Simulation summary

- trigonal CrTaS2Se2 in P3m1: DFT (LDA) (remark: doubtful: it includes the strain energy of another functional's geometry) E_f -0.81 eV/atom
- Sc2O3 in P-3m1, +3.6% uniaxial strain along [11-20]: DFT-PBE calculated minimum direct band gap 3.795 eV [experiment: unstrained Sc2O3 (Ia-3): band gap = 6.0 eV (approximate)]
- orthorhombic CsGeI2Br in Pmmm, (001)-plane biaxial strain: +2%: PET-OMAD-S (machine-learned potential) V/N 38.3 Å³/atom
- orthorhombic W4CoAl7 in Imm2: DFT-PBE electronic density of states near the Fermi level (within about 0.4 eV) 0.641 states/eV per atom
- monoclinic NiAg11Sn3Sb in Pm, biaxially strained by -3% in the (100) plane, cell otherwise fixed: DFT-PBEsol calculated VBM–CBM gap 0.00 eV
- Pb5STe4 in I4/mmm, +1.12% shear strain between [001] and [100]: DFT-r2SCAN calculated minimum direct band gap 0.710 eV
- monoclinic In4GaPSb4 in Cm, biaxially strained by +2% in the (010) plane, cell otherwise fixed: DFT (LDA) calculated VBM–CBM gap 0.00 eV
- zinc-blende InP in F-43m, uniaxially strained by +1.5% along [110], zero transverse strain: DFT-r2SCAN electron effective mass 0.07 m_e [experiment: unstrained InP (F-43m): electron mass = 0.077 m_e (conductivity)]
- tetragonal Fe2Co3Ag3 in P4mm: DFT (LDA) calculated VBM–CBM gap 0.00 eV
- tetragonal HfWO5 in I4mm: DFT-PBE V/N 19.1 Å³/atom
- GaN, nanosheet: PBE0@PBE calculated VBM–CBM gap 4.17 eV
- cubic PtGe in F-43m: DFT-PBEsol V/N 21.4 Å³/atom [experiment: PtGe (Pnma): volume = 16.14 Å³/atom (diffraction)]
- TiZrN2 in P-6m2, +3% biaxial strain in the (10-10) plane, other dimensions held: revTPSS electronic density of states near the Fermi level (within about 0.2 eV) 0.305 states/eV per atom, average electron speed at the Fermi level 5.034 10⁵ m/s
- cubic double perovskite Sr2ZnMoO6: DFT-PBE lowest zone-center optical phonon frequency (negative if imaginary) -137.6 cm-1
- tetragonal MoAl2 in P4/mmm: DFT-PBE (remark: without LO-TO splitting) highest Γ-point phonon frequency 370 cm-1
- orthorhombic BaPbTiSnO6 in Ama2: SevenNet-l3i5 (machine-learned potential) polycrystalline transverse sound velocity 2.204 km s⁻¹, Debye characteristic temperature from elastic data 290.8 K